Computed values

Ga1 Lu3 O6 (#146)
functional: PBEsol
density: 9.415 g/cm3
average distance from each atom to its closest neighbor: 2.067 angstrom
lattice parameter along the a axis: 5.434 angstrom
c: 14.29 angstrom
average distance from Lu to its 6 nearest neighbors: 2.206 angstrom

Li2 Nb1 O6 Ta1 (#146)
functional: r2SCAN
density: 6.045 g/cm3
average distance from each atom to its closest neighbor: 1.924 angstrom
lattice parameter along the a axis: 5.136 angstrom
c: 13.84 angstrom
average distance from Nb to its 6 nearest neighbors: 2.001 angstrom
average distance from Ta to its 6 nearest neighbors: 1.997 angstrom

Ge2 Ni3 Si3 Ti4 (#5)
functional: PBEsol
density: 6.010 g/cm3
average distance from each atom to its closest neighbor: 2.433 angstrom
lattice parameter along the a axis: 8.856 angstrom
unit cell dimension b: 7.689 angstrom
c: 4.856 angstrom
lattice angle β of the conventional cell: 93.88 °

Ag3 Pd1 (#221)
functional: PBE
density: 10.44 g/cm3
average distance from each atom to its closest neighbor: 2.892 angstrom
lattice parameter along the a axis: 4.090 angstrom
average distance from Ag to its 12 nearest neighbors: 2.892 angstrom
average distance from Pd to its 12 nearest neighbors: 2.892 angstrom

Pd1 Pt1 S2 (#98)
functional: r2SCAN
density: 8.094 g/cm3
average distance from each atom to its closest neighbor: 2.324 angstrom
lattice parameter along the a axis: 4.942 angstrom
c: 12.29 angstrom
average distance from Pt to its 4 nearest neighbors: 2.322 angstrom
average distance from Pd to its 4 nearest neighbors: 2.330 angstrom

MnCdV2O7 (C2)
functional: PBE
density: 4.224 g/cm3
average distance from each atom to its closest neighbor: 1.801 angstrom
lattice parameter along the a axis: 7.013 angstrom
c: 4.997 angstrom
lattice angle β of the conventional cell: 104.2 °
average distance from Mn to its 6 nearest neighbors: 2.141 angstrom

Bi1 O3 Ti1 (#167)
functional: PBEsol
density: 8.493 g/cm3
average distance from each atom to its closest neighbor: 2.088 angstrom
lattice parameter along the a axis: 5.712 angstrom
c: 12.66 angstrom
average distance from Ti to its 6 nearest neighbors: 2.013 angstrom

Cd1 Mg1 O5 Zn3 (#8)
functional: PBEsol
density: 5.437 g/cm3
average distance from each atom to its closest neighbor: 1.991 angstrom
lattice parameter along the a axis: 10.92 angstrom
unit cell dimension b: 3.287 angstrom
c: 8.080 angstrom
lattice angle β of the conventional cell: 119.6 °

C2 Ge1 N8 Si1 Sn2 (#6)
functional: PBE
density: 4.931 g/cm3
average distance from each atom to its closest neighbor: 1.647 angstrom
lattice parameter along the a axis: 7.768 angstrom
unit cell dimension b: 3.024 angstrom
c: 7.804 angstrom
lattice angle β of the conventional cell: 119.4 °

Br4 K2 Pd1 (#123)
functional: PBEsol
density: 3.614 g/cm3
average distance from each atom to its closest neighbor: 2.702 angstrom
lattice parameter along the a axis: 7.342 angstrom
c: 4.298 angstrom
mean shortest distance from Br to any other atom: 2.433 angstrom
experimental value: density = 3.559 g/cm³, a = 7.409, c = 4.309 Å (diffraction)

Ba1 Bi2 Cl8 (#12)
functional: PBEsol
density: 5.015 g/cm3
average distance from each atom to its closest neighbor: 2.851 angstrom
lattice parameter along the a axis: 8.531 angstrom
unit cell dimension b: 12.54 angstrom
c: 5.332 angstrom
lattice angle β of the conventional cell: 103.2 °

Al1 B6 In1 N8 (#8)
functional: PBEsol
density: 4.081 g/cm3
average distance from each atom to its closest neighbor: 1.550 angstrom
lattice parameter along the a axis: 9.011 angstrom
unit cell dimension b: 5.270 angstrom
c: 5.503 angstrom
lattice angle β of the conventional cell: 97.06 °

Ag4 Li1 Zn3 (#229)
functional: r2SCAN
density: 8.565 g/cm3
average distance from each atom to its closest neighbor: 2.713 angstrom
lattice parameter along the a axis: 6.266 angstrom
average distance from Zn to its 8 nearest neighbors: 2.713 angstrom
average distance from Li to its 8 nearest neighbors: 2.713 angstrom

As2 Hg1 Na2 Zn1 (#115)
functional: r2SCAN
density: 5.791 g/cm3
average distance from each atom to its closest neighbor: 2.819 angstrom
average distance from Zn to its 4 nearest neighbors: 2.716 angstrom
average distance from Hg to its 4 nearest neighbors: 2.716 angstrom

C2 Hf1 N2 Zr3 (#65)
functional: PBE
density: 8.384 g/cm3
average distance from each atom to its closest neighbor: 2.309 angstrom
lattice parameter along the a axis: 6.568 angstrom
unit cell dimension b: 9.266 angstrom
c: 3.282 angstrom
average distance from N to its 6 nearest neighbors: 2.320 angstrom

CdHgZn2Se4 (Pm)
functional: PBEsol
density: 6.234 g/cm3
average distance from each atom to its closest neighbor: 2.490 angstrom
lattice parameter along the a axis: 7.159 angstrom
unit cell dimension b: 4.142 angstrom
c: 7.228 angstrom
lattice angle β of the conventional cell: 109.2 °

BaSrZr2O6 (I-42m)
functional: PBE
density: 5.707 g/cm3
lattice parameter along the a axis: 5.887 angstrom
average distance from Zr to its 6 nearest neighbors: 2.114 angstrom

B4 P1 Sb3 (#215)
functional: PBE
density: 5.522 g/cm3
average distance from each atom to its closest neighbor: 2.124 angstrom
lattice parameter along the a axis: 5.094 angstrom
average distance from P to its 4 nearest neighbors: 2.037 angstrom
average distance from Sb to its 4 nearest neighbors: 2.267 angstrom

O8 Ta3 W1 (#12)
functional: PBEsol
density: 10.27 g/cm3
average distance from each atom to its closest neighbor: 2.001 angstrom
lattice parameter along the a axis: 9.923 angstrom
unit cell dimension b: 5.626 angstrom
c: 4.952 angstrom
lattice angle β of the conventional cell: 90.17 °

CuAu-ordered In$_{0.5}$Ga$_{0.5}$Sb
functional: PBEsol
density: 5.630 g/cm3
average distance from each atom to its closest neighbor: 2.707 angstrom
average distance from In to its 4 nearest neighbors: 2.801 angstrom
average distance from Ga to its 4 nearest neighbors: 2.675 angstrom

Ag4 Co1 Cu8 Ni3 (#156)
functional: r2SCAN
density: 9.483 g/cm3
average distance from each atom to its closest neighbor: 2.529 angstrom
lattice parameter along the a axis: 5.286 angstrom
c: 8.500 angstrom
average distance from Co to its 12 nearest neighbors: 2.631 angstrom
average distance from Ni to its 12 nearest neighbors: 2.625 angstrom

Al2 N4 Sc1 Y1 (#47)
functional: LDA
density: 4.736 g/cm3
average distance from each atom to its closest neighbor: 2.161 angstrom
lattice parameter along the a axis: 3.101 angstrom
unit cell dimension b: 4.424 angstrom
c: 6.233 angstrom
average distance from Sc to its 6 nearest neighbors: 2.159 angstrom

Ba1 O6 Sr1 Ti2 (#225)
functional: PBEsol
density: 5.689 g/cm3
average distance from each atom to its closest neighbor: 2.129 angstrom
lattice parameter along the a axis: 7.865 angstrom
average distance from Sr to its 12 nearest neighbors: 2.781 angstrom
average distance from Ba to its 12 nearest neighbors: 2.781 angstrom

MnFeTi4O8 (F-43m)
functional: PBEsol
density: 4.766 g/cm3
average distance from each atom to its closest neighbor: 1.980 angstrom
lattice parameter along the a axis: 8.433 angstrom
average distance from Mn to its 4 nearest neighbors: 1.986 angstrom
average distance from Fe to its 4 nearest neighbors: 1.935 angstrom

Hg8 S1 Se1 Te6 (#25)
functional: r2SCAN
density: 7.679 g/cm3
average distance from each atom to its closest neighbor: 2.736 angstrom
lattice parameter along the a axis: 9.131 angstrom
unit cell dimension b: 9.146 angstrom
c: 6.425 angstrom
average distance from Hg to its 4 nearest neighbors: 2.796 angstrom

Ag1 K2 Nb1 S4 (#70)
functional: r2SCAN
density: 3.027 g/cm3
average distance from each atom to its closest neighbor: 2.590 angstrom
lattice parameter along the a axis: 5.917 angstrom
unit cell dimension b: 13.29 angstrom
c: 22.72 angstrom
average distance from Nb to its 4 nearest neighbors: 2.292 angstrom
experimental value: a = 5.913, b = 13.201, c = 22.645 Å (diffraction, on the paper's own axes)

ordered Hf$_{0.5}$Ti$_{0.5}$B$_2$ (#71)
functional: PBE
density: 8.010 g/cm3
average distance from each atom to its closest neighbor: 2.004 angstrom
lattice parameter along the a axis: 3.093 angstrom
unit cell dimension b: 5.352 angstrom
c: 6.753 angstrom
average distance from Ti to its 12 nearest neighbors: 2.454 angstrom

K2AgP (Cmcm)
functional: PBEsol
density: 3.289 g/cm3
average distance from each atom to its closest neighbor: 2.873 angstrom
lattice parameter along the a axis: 9.771 angstrom
unit cell dimension b: 7.620 angstrom
c: 5.887 angstrom
average distance from Ag to its 2 nearest neighbors: 2.422 angstrom
experimental value: a = 9.813, b = 7.694, c = 5.964 Å (diffraction, on the paper's own axes)

C6 Mo1 Nb1 W4 (#8)
functional: r2SCAN
density: 12.98 g/cm3
average distance from each atom to its closest neighbor: 2.187 angstrom
lattice parameter along the a axis: 7.625 angstrom
unit cell dimension b: 2.932 angstrom
c: 11.68 angstrom
lattice angle β of the conventional cell: 102.6 °

In3Ga2Al3N8 (Cm)
functional: PBEsol
density: 5.641 g/cm3
average distance from each atom to its closest neighbor: 1.948 angstrom
lattice parameter along the a axis: 21.50 angstrom
unit cell dimension b: 3.267 angstrom
c: 5.693 angstrom
lattice angle β of the conventional cell: 94.71 °

ordered Al$_{0.75}$Ga$_{0.25}$N (#215)
functional: PBEsol
density: 4.010 g/cm3
average distance from each atom to its closest neighbor: 1.902 angstrom
lattice parameter along the a axis: 4.407 angstrom
average distance from Ga to its 4 nearest neighbors: 1.949 angstrom
average distance from Al to its 4 nearest neighbors: 1.895 angstrom

Au1 K1 O1 Rb2 (#123)
functional: PBEsol
density: 4.528 g/cm3
average distance from each atom to its closest neighbor: 2.881 angstrom
lattice parameter along the a axis: 5.484 angstrom
c: 5.159 angstrom
average distance from K to its 2 nearest neighbors: 2.579 angstrom
average distance from Rb to its 2 nearest neighbors: 2.742 angstrom